Crystal; Space group; System; Functional; Remark; Result; measured
Sc3Pt2In; P4/mmm; -; SG4; -; calculated electronic band gap 0.00 eV; -
monoclinic Ba2PdPt(010) slab; P21/m, #11; 4.6 Å thin film; LAK; doubtful: it includes the strain energy of another functional's geometry; surface energy σ 0.41 J m⁻²; -
chalcopyrite As2CdGe; -; -; r2SCAN; -; "unit-cell edge length a 5.981 Å; unit-cell edge length c 11.29 Å"; a = 5.94, c = 11.22 Å
FrHO; Cmc21; neutral O vacancy, 36-atom cell; HISS; -; "calculated widest DOS gap near the Fermi level E_F 4.463 eV; calculated energy gap between occupied and unoccupied states 4.463 eV"; -
trigonal ordered PtSe1.5Te0.5; P3m1, #156; neutral antisite tellurium on the platinum sublattice (Te_Pt) (site 4 of 4), 36-atom cell, μ_i = μ_i(pure element); r2SCAN+D3(BJ); -; E_form 1.76 eV; -
hexagonal BaIn9Ir2; P6/mmm, #191; cobalt dopant on an iridium site (Co_Ir), on 1 of 4 sublattice sites; HSE06; doubtful: it includes the strain energy of another functional's geometry; substitutional energy 1.63 eV; -
hexagonal GdPPt(11-20) slab; P-6m2, #187; 10.3 Å thin film; PBEsol; -; surface energy σ 1.56 J m⁻²; -
orthorhombic GeInLa3; Fmmm, #69; zinc dopant on an indium site (Zn_In), on 1 of 6 sublattice sites; PBEsol; -; average DOS within approximately ±0.4 eV of the Fermi level 0.874 states/eV per atom; -
orthorhombic Hf2NZr; Cmmm, #65; oxygen dopant on a nitrogen site (O_N), on 1 of 9 sublattice sites; N12; -; average DOS within approximately ±0.4 eV of the Fermi level 0.512 states/eV per atom; -
orthorhombic AsBGa2N2; Imm2, #44; -; vdW-DF-cx; -; average electron effective mass 0.17 m0; -
trigonal CrI6TlV(11-20) slab; P312, #149; 10.6 Å thin film; HISS; -; calculated electronic band gap 1.26 eV; -
bialkali antimonide CsK2Sb(110) slab; -; 12.1 Å thin film; HSE06; -; surface energy σ 0.26 J m⁻²; -
trigonal Co5FePd2; P3m1, #156; -; r2SCAN; -; "average DOS within approximately ±0.2 eV of the Fermi level 0.853 states/eV per atom; spin polarization near E_F -67.18 %; highest spin moment of any atom 3.017 μB"; -
monoclinic O3SrV; P21/m, #11; niobium dopant on a vanadium site (Nb_V), on 1 of 6 sublattice sites; HSE06; -; "calculated energy gap between occupied and unoccupied states 1.621 eV; total spin magnetic moment of the cell 6 μB; highest spin moment of any atom 1.536 μB"; -
tetragonal Ir5Nb4V; P4/mmm, #123; -; HSE12; -; average DOS within approximately ±0.2 eV of the Fermi level 0.625 states/eV per atom; -
trigonal NO3Zr12; P312, #149; -; r2SCAN; -; formation energy per atom -1.41 eV/atom; -
monoclinic ordered Zn0.5Hg0.5Se; Cm, #8; -; HSE06; -; calculated electronic band gap 0.90 eV; -
orthorhombic HgPbSn2Te4; Pmmm, #47; -; r2SCAN; doubtful; average DOS within approximately ±0.4 eV of the Fermi level 0.242 states/eV per atom; -
tetragonal Fe3Si; P4/mmm, #123; neutral antisite iron on the silicon sublattice (Fe_Si), simulation box of 32 atoms; LDA; -; "average DOS within approximately ±0.4 eV of the Fermi level 0.899 states/eV per atom; spin polarization near E_F 16.67 %; total spin magnetic moment of the cell 33.66 μB; highest spin moment of any atom 2.449 μB"; -
Ir4Ni; R-3m; (10-11) surface, 9.3 Å film; r2SCAN+rVV10; -; calculated electronic band gap 0.00 eV; -
monoclinic Al3Ga3In2N8; Cm, #8; neutral nitrogen-site vacancy (V_N) (site 4 of 8), 32-atom cell, μ_i = μ_i(pure element); PBEsol; -; E_form 5.32 eV; -
2H-CuO2Sc; P63/mmc, #194; calcium dopant on a scandium site (Ca_Sc), on 1 of 8 sublattice sites; PBEsol; -; "total spin magnetic moment of the cell 1 μB; highest spin moment of any atom 0.107 μB"; -
ZnAl; P4/nmm; -; PET-OMat-S (machine-learned potential); -; mean atomic volume 15.8 Å3/atom; -
cubic In3S4; Fd-3m, #227; nickel dopant on an indium site (Ni_In) (4-fold site), 8.33% Ni doping; vdW-DF3-opt2; -; average DOS within approximately ±0.4 eV of the Fermi level 0.212 states/eV per atom; -
CaPd2SiP; I4mm; -; PBEsol; -; "average DOS within approximately ±0.2 eV of the Fermi level 0.444 states/eV per atom; Voigt–Reuss–Hill shear modulus 46.73 GPa; polycrystalline Young's modulus (Hill) 124.6 GPa; C11 189.9 GPa; C12 59.01 GPa; C13 108.5 GPa"; -
monoclinic Ag2AuF6Ga(010) slab; C2/m, #12; 4.3 Å thin film; r2SCAN; -; calculated min. direct gap 2.271 eV; -
Pd2Au2Al; I4/mmm; (110) surface, 8.2 Å film; r2SCAN; -; work function Φ 4.89 eV; -
Sr2P; R-3m; -; r2SCAN; -; mean atomic volume 42.9 Å3/atom; -
rhombohedral Ge3Nb2Ta3Ti; R3, #146; -; PBEsol; doubtful: the cell and its end members may not have kept one structure; E_mix (ref. TiNb5Ge3 and TiTa5Ge3, both R3) 2.516 meV atom⁻¹; -
tetragonal Al2IrRu3Ta2(110) slab; P4mm, #99; 6.5 Å thin film; HSE06; -; work function Φ 4.73 eV; -
tetragonal Ag9GaIn2; P4/mmm, #123; neutral antisite silver on the indium sublattice (Ag_In), simulation box of 24 atoms; PBEsol; -; average DOS within approximately ±0.4 eV of the Fermi level 0.307 states/eV per atom; -
orthorhombic Ca2CdSb2(001) slab; Pnma, #62; 8.7 Å thin film; AM05; -; ionisation energy 2.89 eV; -